[r2SCAN] hexagonal Sc2ZrS3 [P63/mmc]: formation energy = -1.95 eV/atom
[r2SCAN] monoclinic Ag2ZnGa3 [C2/m]: formation energy = 0.06 eV/atom
[r2SCAN+rVV10] Rb2KLuCl6 [Fm-3m]: formation energy = -2.45 eV/atom
[r2SCAN+rVV10] ZnSbI [Cmcm]: formation energy = -0.36 eV/atom
[r2SCAN] Fe2AlGe [Pm-3m]: formation energy = 0.03 eV/atom
[r2SCAN] Sr2Pt6GeP [Pmmn]: formation energy = -0.84 eV/atom
[r2SCAN] Cu2GeSe3 [Cmc21]: formation energy = -0.28 eV/atom; vs observed: Cu2GeSe3 (Cc): formation enthalpy -170 kJ/mol (at 298 K, by electromotive force measurements)
[r2SCAN] Sc3Rh2IrSn3 [P-62m]: formation energy = -0.87 eV/atom
[r2SCAN] tetragonal Ca2MgInN [P4/mmm]: formation energy = -0.66 eV/atom
[r2SCAN+U+rVV10] triclinic C6H20CuNiO16 [P-1]: formation energy = -1.01 eV/atom
[r2SCAN+rVV10] monoclinic SrAs2 [P21/c]: formation energy = -0.91 eV/atom
[r2SCAN+rVV10] monoclinic Ba2GaSiP [P21/m]: formation energy = -0.78 eV/atom
[r2SCAN] LaAuSi2 [Cmcm]: formation energy = -0.69 eV/atom
[r2SCAN+rVV10] U2NiSb4 [P-4m2]: formation energy = -0.57 eV/atom
[r2SCAN+rVV10] monoclinic La6BiAs3P2 [C2/m]: formation energy = -1.71 eV/atom
[r2SCAN] tetragonal La5InSn2 [I4/mcm]: formation energy = -0.71 eV/atom